Computed values

- Mg3Ag13 [P4mm]: EAM (force field) (remark: without LO-TO splitting) highest zone-center phonon frequency 276 cm⁻¹
- WRu2N3 [P-6m2]: DFT (PBEsol) volume 10.1 Å³ per atom
- SnGeSSe, two-dimensional (2D) nanosheet, +1% biaxial strain in its plane: PW91 theoretical smallest direct gap 1.304 eV
- W3MoSe8 [Imm2]: rVV10 longest distance from W to its first shell of neighbours 2.574 Å
- Y2HfNb [Pmm2]: PET-MAD-S 1.6 (machine-learned potential) volume 25.3 Å³ per atom
- Zn4MgO5 [P3m1, trigonal], P3m1 order with 10% unlike pairs: HSE06@PBE theoretical band gap 2.74 eV [experiment: Mg0.2Zn0.8O (wurtzite, P63mc): band gap = 3.58 eV (film, 300 K, UV-Vis transmittance and reflectance)]
- BiFeZr2Te2 [P-4m2, tetragonal], +3% biaxial strain in the (001) plane: MACE-MPA-0 (machine-learned potential) energy relative to the unstrained cell 14.93 meV/atom, mean in-plane stress, positive in tension 3.251 GPa
- RuScGe2 [Fm-3m, cubic]: SevenNet-0 (machine-learned potential) formation energy -0.53 eV per atom